First-principles data

Within PET-MAD-S 1.6 (machine-learned potential), Sr2HFBr2 in P-4m2 (remark: without LO-TO splitting) is found to have a highest zone-center phonon of 837 cm⁻¹.
Within MACE-MPA-0 (machine-learned potential), RuCu3Al4 in P4/mmm (remark: without LO-TO splitting) is found to have a highest zone-center phonon of 327 cm⁻¹.
Ta5Cr4Mo in P4/mmm was studied in HSE (remark: without LO-TO splitting), where its highest zone-center phonon equals 301 cm⁻¹.
Within SevenNet-0 (machine-learned potential), MgCuSSe in R3m (remark: without LO-TO splitting) is found to have a highest zone-center phonon of 329 cm⁻¹.
Within GGA-PBEsol, Sc3SnO2 in P63/mmc (remark: without LO-TO splitting) is found to have a highest zone-center phonon of 431 cm⁻¹.
AgW3 in Fm-3m (on the lattice of FeW3) was studied in GGA-PBEsol (remark: without LO-TO splitting), where its highest zone-center phonon equals 204 cm⁻¹.
ZrFe2Sb in P63/mmc was studied in GGA-PBEsol (remark: not the ground state; without LO-TO splitting), where its highest zone-center phonon equals 253 cm⁻¹.
Y2Sn3Si2 in C2/m was studied in HSE (remark: without LO-TO splitting), where its highest zone-center phonon equals 374 cm⁻¹.
Mg2Ga2O5 in P63/mmc was studied in GGA-PBEsol (remark: without LO-TO splitting), where its highest zone-center phonon equals 680 cm⁻¹.
Within BEEF-vdW, Cu5PO4Te in P4/nmm (remark: without LO-TO splitting) is found to have a highest zone-center phonon of 955 cm⁻¹.
Within MACE-MPA-0 (machine-learned potential), CuBi2S4 in C2/m (remark: without LO-TO splitting) is found to have a highest zone-center phonon of 304 cm⁻¹.
Within PET-MAD-S 1.6 (machine-learned potential), La6CuPdAl6Si4 in P-62m (remark: without LO-TO splitting) is found to have a highest zone-center phonon of 280 cm⁻¹.
Within SevenNet-l3i5 (machine-learned potential), Ba2PtCuAl4 in Amm2 (remark: without LO-TO splitting) is found to have a highest zone-center phonon of 299 cm⁻¹.
Within rVV10, Ge2H6O2S in Cmcm (remark: without LO-TO splitting) is found to have a highest zone-center phonon of 2126 cm⁻¹.
Within PET-OMat-S (machine-learned potential), MgHg4SeTe4 in Imm2 (remark: without LO-TO splitting) is found to have a highest zone-center phonon of 242 cm⁻¹.
CrFeH in Pmma was studied in rVV10 (remark: without LO-TO splitting), where its highest zone-center phonon equals 1319 cm⁻¹.
RuCuZn2 in R-3m was studied in PET-OMAD-S (machine-learned potential) (remark: without LO-TO splitting), where its highest zone-center phonon equals 253 cm⁻¹.
Within PET-MAD-S 1.6 (machine-learned potential), TaW2SiGe in Pmc21 (remark: without LO-TO splitting) is found to have a highest zone-center phonon of 472 cm⁻¹.
Hf4MoC2N3 in I4mm was studied in GGA-PBEsol (remark: without LO-TO splitting), where its highest zone-center phonon equals 705 cm⁻¹.
Within PET-OMat-S (machine-learned potential), MoCu3Te4 in P-43m (remark: without LO-TO splitting) is found to have a highest zone-center phonon of 246 cm⁻¹.
LiSbS in P21/m was studied in DFT-LDA (remark: without LO-TO splitting), where its highest zone-center phonon equals 439 cm⁻¹.
Within PET-MAD-S 1.6 (machine-learned potential), Na2I3BrF2 in I4mm (remark: without LO-TO splitting) is found to have a highest zone-center phonon of 245 cm⁻¹.
Sc6MoO12 in R-3 was studied in GGA-PBEsol (remark: without LO-TO splitting), where its highest zone-center phonon equals 789 cm⁻¹.
C26H12F6P2S4 in P-1 was studied in PET-MAD-S 1.6+D3(BJ) (machine-learned potential) (remark: without LO-TO splitting), where its highest zone-center phonon equals 3208 cm⁻¹.
Ir3Si4 in C2/m was studied in SevenNet-l3i5 (machine-learned potential) (remark: without LO-TO splitting), where its highest zone-center phonon equals 426 cm⁻¹.
LiMgPtBi in F-43m was studied in HSE (remark: without LO-TO splitting), where its highest zone-center phonon equals 296 cm⁻¹.
Within GGA-PBEsol, AgScF4 in P4/mmm (remark: without LO-TO splitting) is found to have a highest zone-center phonon of 453 cm⁻¹.
Hf10PdPt in C2/m was studied in PET-OMAD-S (machine-learned potential) (remark: without LO-TO splitting), where its highest zone-center phonon equals 149 cm⁻¹.
Within rVV10, tribromofluoromethane (CBr3F) in Pnma (at 6 GPa) (remark: without LO-TO splitting) is found to have a highest zone-center phonon of 965 cm⁻¹.
Within GGA-PBEsol, zinc-blende aluminum arsenide (remark: without LO-TO splitting) is found to have a highest zone-center phonon of 353 cm⁻¹. Experiment gives it a highest zone-centre phonon of 363 cm⁻¹ (zinc blende, Raman).
Within SevenNet-0 (machine-learned potential), Fe5Ni4Si3 in C2/m (remark: doubtful: it relaxed to a cell whose proportions differ from the given one's by over 8%; without LO-TO splitting) is found to have a highest zone-center phonon of 374 cm⁻¹.
KTaSe2 in P63/mmc was studied in DFT-LDA (remark: without LO-TO splitting), where its highest zone-center phonon equals 274 cm⁻¹.